Calculated properties

Q: What does r²SCAN give for tetragonal Ag₃AsS₄ (I4̄2m, tetragonal)?
A: The atomic volume is 22.7 Å³ per atom.
In experiments on Ag3AsS4 (Pmn21), the volume is 22.33 Å³/atom (diffraction).

Q: What does r²SCAN give for orthorhombic HoFe₆Ga₆ (Immm, orthorhombic)?
A: The atomic volume is 14.1 Å³ per atom.

Q: What does r²SCAN give for YCoSi2 (Cmcm)?
A: The atomic volume is 16.1 Å³ per atom.

Task: estimate the r2SCANh result for monoclinic Y₇ScTa₂₄N₄₈ (Cm, monoclinic).
Answer: atomic volume 11.2 Å³ per atom

Task: estimate the r²SCAN result for In2Ir2O7(OH) (P1).
Answer: atomic volume 10.9 Å³ per atom

Q: What does HSE give for rhombohedral Ba₂MnRuO₆ (R3̄m, rhombohedral)?
A: The atomic volume is 13.3 Å³ per atom.

Task: estimate the r²SCAN result for cubic Mg₁₆TiAl₁₂ (I4̄3m, cubic).
Answer: atomic volume 19.4 Å³ per atom

Q: What does r²SCAN give for cubic NiO₂ (Pa3̄, cubic)?
A: The atomic volume is 8.9 Å³ per atom.

Task: estimate the r2SCAN+rVV10 result for Sr6ZrO8 (Fm-3m).
Answer: atomic volume 17.2 Å³ per atom

Q: What does r2SCAN+U+rVV10 give for tetragonal NiTa₂O₆ (P4₂/mnm, tetragonal)?
A: The atomic volume is 11.2 Å³ per atom.
When it is measured, the volume is 11.33 Å³/atom (diffraction).

Q: What does r2SCANh give for AgAuTeS3 (P21/c)?
A: The atomic volume is 26.3 Å³ per atom.

Q: What does r²SCAN give for hexagonal CoGa₂Al₆ (P6̄2m, hexagonal)?
A: The atomic volume is 15.6 Å³ per atom.